Calculated properties

- t-ZrO2, at the r2SCAN geometry: r²SCAN with independent particles and G0W0's gap, where absorption reaches 1 per μm (remark: by direct transitions alone, 0.09 eV above the indirect gap) calculated optical energy gap 6.15 eV [experiment: band gap 5.8 eV (tetragonal)]
- Sr2SnS3F2 (Pnma, No. 62), at the r2SCAN geometry: G0W0 and the Bethe-Salpeter equation, for the lowest exciton, which may be dark or indirect calculated optical energy gap 3.42 eV [experiment: Sr2SnS3F2 (orthorhombic): band gap 3.06 eV]
- Na2Zn3(SeO3)4 (C2/c, No. 15), at the r2SCAN geometry: r²SCAN with independent particles and HSE06's gap, where absorption reaches 1 per μm (remark: by direct transitions alone, 0.15 eV above the indirect gap) calculated optical energy gap 5.26 eV
- TbScO3 (Pnma), on the r2SCAN structure: G0W0 and the Bethe-Salpeter equation, for the lowest exciton, which may be dark or indirect (remark: 4f levels left out) calculated optical energy gap 6.42 eV [experiment: TbScO3 (Pnma): optical gap 5.61 eV (extrapolated as a direct edge, at an unstated temperature, by spectroscopic ellipsometry, on a film)]
- Ba6SbB3S12 (P21/c, No. 14), geometry: r2SCAN-rVV10: G0W0 and the Bethe-Salpeter equation, for the lowest exciton, which may be dark or indirect calculated optical energy gap 3.46 eV
- CuFeSe2 (P-42m, No. 111), at the r2SCAN geometry: r²SCAN with independent particles and HSE06's gap, where absorption reaches 1 per μm (remark: by direct transitions alone, 0.12 eV above the indirect gap) calculated optical energy gap 1.66 eV
- rock-salt CoO (Fm-3m), on the r2SCAN+U structure: r²SCAN+U with independent particles and HSE06's gap, where absorption reaches 1 per μm (remark: by direct transitions alone, 0.77 eV above the indirect gap) calculated optical energy gap 4.25 eV
- cubic Ag2WO4, at the r2SCAN geometry: r²SCAN with independent particles and HSE06's gap, where absorption reaches 1 per μm calculated optical energy gap 4.29 eV [experiment: band gap 3.21 eV (powder, diffuse reflectance)]
- cubic ThO2, at the r2SCAN geometry: G0W0 and the Bethe-Salpeter equation, for the lowest exciton, which may be dark or indirect (remark: estimated for the indirect exciton, with the direct one at 6.59 eV) calculated optical energy gap 6.30 eV [experiment: band gap 5.75 eV]
- TlCl (Pm-3m, No. 221), geometry: r2SCAN-rVV10: r²SCAN with spin-orbit coupling, by independent particles and with the shift to HSE06's gap, where absorption reaches 1 per μm (remark: by direct transitions alone, 0.44 eV above the indirect gap) calculated optical energy gap 2.55 eV [experiment: band gap 3.25 eV (CsCl structure, 4.2 K, indirect, X6+ to R6-)]
- aragonite CaCO3, at the r2SCAN geometry: r²SCAN with independent particles and G0W0's gap, where absorption reaches 1 per μm calculated optical energy gap 8.46 eV
- Cs2Sb (Pnma, No. 62), geometry: r2SCAN-rVV10: r²SCAN+rVV10 with independent particles and HSE06's gap, where absorption reaches 1 per μm (remark: by direct transitions alone, 0.22 eV above the indirect gap) calculated optical energy gap 1.10 eV